Simulation summary

* TiRu2Cu [P4/mmm]: DFT-PBE volume 13.7 Å³/atom
* hexagonal Li3P, (0001) plane strained biaxially by -2%: DFT-PBEsol (remark: doubtful) volume 13.8 Å³/atom; vs experimental value: unstrained Li3P (P63/mmc): volume = 14.63 Å³/atom (167 K, diffraction)
* zinc-blende ZnSe: DFT-PBE volume 23.6 Å³/atom; vs experimental value: volume = 22.55 Å³/atom (diffraction)
* BeTe [F-43m]: PET-OMAD-S+D3(BJ) (machine-learned potential) volume 21.3 Å³/atom
* hexagonal close-packed Re, (0001) plane strained biaxially by -2.4%: DFT-PBE volume 14.5 Å³/atom; vs experimental value: unstrained Re (P63/mmc): volume = 14.71 Å³/atom (diffraction)
* Al2PAs [P3m1], +1.2% biaxial strain in the (11-20) plane: PET-OMat-S+D3(BJ) (machine-learned potential) volume 21.8 Å³/atom
* cubic Laves phase YIr2: DFT-PBE volume 18.1 Å³/atom; vs experimental value: volume = 17.75 Å³/atom (diffraction)
* B2 RhAl, -0.5% uniaxial deformation along [111]: WC volume 13.3 Å³/atom